Computed values

Crystal, Symmetry, System, Theory, Remark, Result, lab value
CuIrS₂, "P2₁/m, #11", -, DFT (PBEsol), -, compression modulus 124 GPa, -
ZrCoZn, "Imma, #74", -, r2SCAN meta-GGA, -, compression modulus 152 GPa, -
LaAl3, Pmmn, -, DFT (PBEsol), -, "near-Fermi-level density of states (DOS, window half-width ≈ 0.2 eV) 0.366 states/eV per atom", -
VGa, "P2₁/m, #11", -, HSE06 hybrid DFT, -, "near-Fermi-level density of states (DOS, window half-width ≈ 0.4 eV) 0.356 states/eV per atom", -
TiTa2W3N6, P3m1, -, DFT (PBEsol), -, "near-Fermi-level density of states (DOS, window half-width ≈ 0.4 eV) 0.371 states/eV per atom; VRH shear modulus G 206.2 GPa; Young's modulus (Voigt–Reuss–Hill average) 520.7 GPa; stiffness matrix element C11 653.8 GPa; stiffness matrix element C12 177.7 GPa; stiffness matrix element C13 223.2 GPa", -
Sn₃SiS₄Te₄, "P1, #1", -, HSE06+D3(BJ), -, electron effective mass 0.47 m0, -
CuNiP, F-43m, -, HSE06 hybrid DFT, -, "near-Fermi-level density of states (DOS, window half-width ≈ 0.2 eV) 0.415 states/eV per atom; average Fermi velocity 8.923 10⁵ m/s", -
Li₄PoTe, "P4/mmm, #123", -, r2SCAN+rVV10, -, ΔH_mix relative to Li₂Po (Fm3̄m) and Li₂Te (Fm3̄m) 1.694 meV per atom, -
BaAg₂MoS₄, "I222, #23", -, HSE06 hybrid DFT, not the ground state, minimum optical phonon frequency ω_min at the Γ point (imaginary modes negative) 15.75 cm^-1, -
Nb₃AlC, "Pm3̄m, #221", -, DFT-LDA, -, ν (Hill average) 0.433; longitudinal wave velocity of the polycrystalline aggregate 6.027 km s⁻¹; polycrystalline transverse sound velocity 2.065 km s⁻¹; elastic-constant Debye temperature T_D 280.9 K, -
SnGe3STe3, Pm, -, N12, -, volume 27 Å3/atom, -
ZrNb₃C₂N₂, "Pmmm, #47", -, HSE06 hybrid DFT, -, theoretical band gap 0.0 eV, -
Ag₈CuNi, "Cmmm, #65", +1.5% biaxial strain in the (001) plane, r2SCAN meta-GGA, -, minimum optical phonon frequency ω_min at the Γ point (imaginary modes negative) 59.00 cm^-1, -
8H-ZnS, P63mc, "-3.6% biaxial strain in the (10-10) plane, other dimensions held", HSE06 hybrid DFT, without LO-TO splitting, highest phonon wavenumber at q = 0 (without LO–TO splitting) 371 cm^-1, "unstrained ZnS (F-43m): highest zone-centre phonon 277.5 cm⁻¹ (16 K, Raman scattering)"
AuNO₃, "R3c, #161", on the lattice of AgNO3, HSE12s, "doubtful: a control may not isolate what it is meant to, or may not be quite as described", theoretical minimum vertical band gap 2.412 eV, -
Mo₄ZnGeC₂, "P6̄m2, #187", -, DFT (PBEsol), -, minimum optical phonon frequency ω_min at the Γ point (imaginary modes negative) 80.03 cm^-1; ab-plane electron-phonon resistivity at 300 K 22.01 μΩ-cm; e-ph resistivity at 300 K (I ∥ c) 180.7 μΩ-cm; λ_ep 0.603; 300 K electron mean free path 3.882 nm, -
CsBrF₂, "P6₃/mmc, #194", -, DFT (PBEsol), without LO-TO splitting, highest phonon wavenumber at q = 0 (without LO–TO splitting) 502 cm^-1, -
CsRbCaI₄, "I4mm, #107", -, r2SCAN meta-GGA, -, volume 51 Å3/atom, -
wurtzite BeO, P63mc, -1% uniaxial strain along [11-20], MACE-MPA-0 (machine-learned potential), -, strain energy 0.759 meV per atom; uniaxial tensile stress (negative in compression) -3.485 GPa, -
InGa₂AlSb₄, "R3m, #160", -, r2SCAN meta-GGA, -, mass density 5.221 g cm⁻³; average distance from each atom to its closest neighbor 2.679 angstrom; a 4.417 angstrom; c lattice constant 43.38 angstrom; ⟨d⟩ from the Sb site to its 4 NNs 2.708 angstrom, -
LaIn₂Al₂, "I4/mmm, #139", -, r2SCAN meta-GGA, -, "near-Fermi-level density of states (DOS, window half-width ≈ 0.4 eV) 0.471 states/eV per atom; highest Γ-point phonon frequency of the simulation cell 248.0 cm^-1", -
SrCaSn2TeS3, Pm, -, DFT (PBEsol), -, theoretical minimum vertical band gap 0.979 eV, -
MoN₂ (molybdenum dinitride), "P6₃/mmc, #194", +2.4% uniaxial strain along [1-100], r2SCAN meta-GGA, -, strain energy 7.661 meV per atom; uniaxial tensile stress (negative in compression) 10.54 GPa, -
BaLi₄As₂, "R3̄m, #166", -, DFT (PBEsol), -, directionally averaged hole effective mass (harmonic mean) 0.378 m0; VRH shear modulus G 29.91 GPa; Young's modulus (Voigt–Reuss–Hill average) 70.88 GPa; stiffness matrix element C11 86.31 GPa; stiffness matrix element C12 15.73 GPa, -